DFT results

DFT-PBE predicts that PbSn4SeTe4 [I4mm, tetragonal] has a computed min. direct gap of 0.255 eV.
HSE06@PBE gives a sheet of SnSSe [C2/m] (1 layer) a computed min. direct gap of 1.634 eV.
RPBE predicts that a (0001)-oriented Zn2Ti3O8 surface [R-3m, rhombohedral] (thickness t = 9.4 Å) has a computed min. direct gap of 2.623 eV.
DFT-PBEsol predicts that HfSiO4 [Cmmm, orthorhombic] has a computed min. direct gap of 1.733 eV.
HSE06+D3(BJ) predicts that 9R-ZnS has a computed min. direct gap of 3.672 eV. Experiment gives ZnS (β, F-43m) a band gap of 3.6 eV (0 K).
HSE06@PBE predicts that a (001)-oriented KNa2SbS4 surface [I-42m, tetragonal] (thickness t = 3.9 Å) has a computed min. direct gap of 3.621 eV.
HSE06@PBE predicts that a two-dimensional crystal of SbAsO4 [P2_1/m, monoclinic] (1L) has a computed min. direct gap of 5.149 eV.
DFT-HSE06 predicts that a sheet of PbSnS2 [P21/m] (1 layer) has a computed min. direct gap of 2.133 eV.
AM05 gives a (11-20)-oriented Cd4S3Se surface [P3m1, trigonal] (thickness t = 4.2 Å) a computed min. direct gap of 2.581 eV.
RPBE+D3 predicts that a (110)-oriented LiZnN surface [F-43m, cubic] (thickness t = 5.2 Å) has a computed min. direct gap of 0.671 eV. When bulk LiZnN (F-43m) is measured, the band gap is 1.91 eV (at an unstated temperature).
PBE+D3(BJ) predicts that stishovite (SiO2) [P42/mnm] has a computed min. direct gap of 5.447 eV. Experiment gives SiO2 (P42/mnm) an optical gap of 8.75 eV (single crystal, 290 K, optical absorption threshold).
DFT-HSE06 predicts that a (10-10)-oriented slab of CdSe (~8 Å thick, outermost Se replaced by Te) has a computed min. direct gap of 1.760 eV.